{"formula": "GaNiRuSi", "sg": "Pmmm, #47", "case": "on the lattice of RuNiGaAl", "xc": "r²SCAN+rVV10", "computed band gap [eV]": 0.00}
{"formula": "Cd4S3SeTe2Zn2", "sg": "C2, #5", "xc": "M06-2X", "computed band gap [eV]": 3.75}
{"formula": "Cl4Li2Mg", "sg": "Cmmm, #65", "xc": "HSE06", "computed band gap [eV]": 7.32}
{"formula": "α-B", "xc": "HSE06", "computed band gap [eV]": 2.10, "measured": "B (phase not stated): band gap 1.5 eV (approximate)"}
{"formula": "Li2SrTe2", "sg": "P-3m1", "xc": "r2SCAN", "computed band gap [eV]": 2.83}
{"formula": "BiO6SbSr", "sg": "P312, #149", "case": "+3% uniaxial strain along [11-20]", "xc": "r²SCAN0", "computed band gap [eV]": 4.12}
{"formula": "BiCa2MgSb", "sg": "Cmc21, #36", "xc": "PBEsol", "remark": "doubtful: the gap is so narrow that the bands may be crossed or inverted", "computed band gap [eV]": 0.04}
{"formula": "Au2BaSeSiTe3", "sg": "P1, #1", "case": "+1.6% uniaxial strain along [100]", "xc": "GW (G0W0 from HSE06)", "computed band gap [eV]": 1.71}
{"formula": "ordered Cd0.6Zn0.4Te", "sg": "Imm2, #44", "xc": "HSE06", "computed band gap [eV]": 1.69, "measured": "Cd0.6Zn0.4Te (alloy, F-43m): band gap 1.84 eV (film, 4.5 K, exciton photoluminescence plus binding energy)"}
{"formula": "AgFeNi5Pt", "sg": "P4/mmm, #123", "xc": "HSE06", "computed band gap [eV]": 0.00}
{"formula": "LiCaRuGa3", "sg": "R3m", "case": "+0.75% biaxial strain in the (0001) plane", "xc": "HSE06", "computed band gap [eV]": 0.00}
{"formula": "GaAlB2P4", "sg": "Amm2", "case": "-1% biaxial strain in the (001) plane", "xc": "vdW-DF2", "computed band gap [eV]": 1.10}
{"formula": "Ga2MgN4Pb", "sg": "I-42m, #121", "xc": "HSE06", "computed band gap [eV]": 1.60}
{"formula": "Ca4Se3Sn2Te3", "sg": "C2/m, #12", "xc": "HSE06", "computed band gap [eV]": 1.82}
{"formula": "HfMoNi6", "sg": "P-6m2", "xc": "r2SCAN", "computed band gap [eV]": 0.00}
{"formula": "Ag2CdSiS4", "sg": "Pmn21", "xc": "DD-PBE0", "computed band gap [eV]": 2.36, "measured": "band gap 2.56 eV (powder, diffuse reflectance)"}
{"formula": "Sn3SSe3Te2", "sg": "P3m1", "case": "on the lattice of Pt3SSe3Te2", "xc": "HSE06+D3(BJ)", "remark": "doubtful: it relaxed to a cell whose proportions differ from the given one's by over 8%", "computed band gap [eV]": 0.00}
{"formula": "BiCa4ISe2", "sg": "I4/mmm, #139", "xc": "r²SCAN+D4", "computed band gap [eV]": 1.45}
{"formula": "CdF6Pt", "sg": "R-3, #148", "xc": "HSE06", "computed band gap [eV]": 4.45}
{"formula": "BW2", "sg": "I4/mcm, #140", "case": "+1.5% biaxial strain in the (110) plane", "xc": "WC", "computed band gap [eV]": 0.00, "measured": "unstrained BW2 (I4/mcm): band gap 0 eV (a metal, no gap)"}
{"formula": "Hf2GaC", "sg": "R3m", "xc": "r²SCAN-L", "computed band gap [eV]": 0.00}
{"formula": "rock salt InN", "case": "-0.5% uniaxial strain along [111]", "xc": "r²SCAN+rVV10", "computed band gap [eV]": 0.46, "measured": "unstrained InN (phase not stated): band gap 0.7 eV (approximate, revised value)"}
{"formula": "AlB2N4Sc", "sg": "Pm, #6", "xc": "HSE06", "computed band gap [eV]": 3.58}
{"formula": "Ba2CuF2O2", "sg": "I4/mmm, #139", "xc": "HSE06", "computed band gap [eV]": 0.00}